* tetragonal RhTi: CHGNet 0.3.0 (machine-learned potential) volume 15.1 Å³/atom; vs measured: volume 14.95 Å³/atom (diffraction)
* Ni₂Ru₃Mo₅ (Cm): r2SCAN formation energy 0.14 eV/atom
* Co₃Ru₅ (Im3̄m): MS-B86bl density of states within about 0.2 eV of the Fermi level 1.361 states/eV per atom, spin polarisation near the Fermi level 19.77 %, largest spin moment on one atom 2.059 μB
* SnSr₂S₃ (C2/m): GLLB-SC computed band gap 3.44 eV
* HgRbCsTe (P4̄3m): PBEsol+D3(BJ) mean electron effective mass 0.36 m_e
* Al₂CoTeO₈ (Cmmm): MS1 net magnetic moment 0.08 μB/atom
* Y2ZrC3 (P-3m1), on the lattice of Y2ZrN3: r2SCAN mean distance to the nearest neighbour 2.358 Å, mean distance from the C site to its 6 nearest neighbours 2.390 Å
* Ru₇Ta (Fm3̄m): revTPSS (remark: doubtful: it includes the strain energy of another functional's geometry) formation energy -0.02 eV/atom
* Co₃Ge₂ (R3̄m): BLYP net magnetic moment 0.17 μB/atom
* wurtzite-derived orthorhombic zinc tin nitride (Pna2₁): SevenNet-0+D3(BJ) (machine-learned potential) formation energy -0.10 eV/atom
* C₅H₈Te₃ (C2/c), under 4 GPa: TASK computed smallest direct gap 0.886 eV
* AlInO₂ (Cm): MACE-MPA-0 (machine-learned potential) (remark: without LO-TO splitting) highest zone-center phonon frequency 844 cm-1
* ZnCo₂RuSc₄ (R3̄m): PBEsol volume 15.7 Å³/atom
* Hf2Pt2S3Se5 (P3m1), at 4 GPa: HSE12s (remark: doubtful: the gap is so narrow that the bands may be crossed or inverted) computed band gap 0.12 eV
* USiS (P4/nmm), +2.4% biaxial strain in the (001) plane, other dimensions held: TM density of states within about 0.2 eV of the Fermi level 1.269 states/eV per atom, spin polarisation near the Fermi level 71.35 %, largest spin moment on one atom 1.800 μB, energy relative to the unstrained cell 20.32 meV/atom, mean in-plane stress, positive in tension 6.903 GPa
* AgOsTaO₆ (P312): MACE-MPA-0 (machine-learned potential) elastic constant C44 14.31 GPa, Poisson's ratio (Hill average) 0.320, longitudinal speed of sound in a polycrystal 3.432 km/s, transverse speed of sound in a polycrystal 1.766 km/s, elastic Debye temperature 248.1 K
* MgGaFe₆ (P4/mmm): PBEsol density of states within about 0.2 eV of the Fermi level 0.694 states/eV per atom, spin polarisation near the Fermi level -21.45 %, shear modulus (Hill average) 54.83 GPa, Young's modulus (Hill average) 146.6 GPa, elastic constant C11 166.7 GPa, elastic constant C12 139.2 GPa
* Co₄Ir₂MoW (Amm2), (001) plane strained biaxially by -0.5%: r2SCAN computed band gap 0.00 eV
* Pt₃S₂Se₂Te₂ (P3m1): rev-vdW-DF2 formation energy -0.35 eV/atom
* CrNi₂Se₄ (P4̄2m): r2SCAN+rVV10 density of states within about 0.2 eV of the Fermi level 1.050 states/eV per atom
* AgCu₂Ti₃S₈ (R3̄m): HSE06 formation energy -0.98 eV/atom
* AgIn4I5 (R-3m): HSE06 mean electron effective mass 0.40 m_e
* BiInSe₂ (C2/c): HSE06 computed band gap 0.00 eV
* Al₅Ni₄ (P1̄): PBEsol density of states within about 0.2 eV of the Fermi level 0.323 states/eV per atom
* Zr2NiS4 (Cm), -4.5% uniaxial strain along [010], other dimensions held: GFN1-xTB (tight binding) (remark: doubtful: it relaxed to a cell whose proportions differ from the given one's by over 8%) energy relative to the unstrained cell 12.05 meV/atom, uniaxial stress, positive in tension -4.294 GPa
* Mg₂SiS₄ (P3̄m1), [112̄0] axis strained uniaxially by +2%: SCAN+rVV10 mean electron effective mass 0.33 m_e
* Nb₂SB MAX phase, using the Nb₂SC cell parameters: PBEsol computed band gap 0.00 eV
* TiSe₅ (Cmcm): r2SCAN+D3(BJ) lattice constant a 3.562 Å, lattice constant b 13.40 Å, lattice constant c 12.13 Å, density 5.076 g/cm³, mean distance to the nearest neighbour 2.491 Å, shortest distance from Ti to its first shell of neighbours 2.618 Å
* Ti₂NaO₄ (Pnma): WC computed band gap 0.00 eV
* TiCl2 (Fmm2): r2SCAN+rVV10 (remark: doubtful) mean electron effective mass 1.15 m_e
* Hg₂MgTe₃ (Cc): TM mean electron effective mass 0.06 m_e
* ZrVS₂Se₂ (P3̄m1): rev-vdW-DF2 (remark: doubtful: the average over energy may be far from the value at the Fermi level itself, and can even change the other way) density of states within about 0.2 eV of the Fermi level 0.345 states/eV per atom, spin polarisation near the Fermi level 52.27 %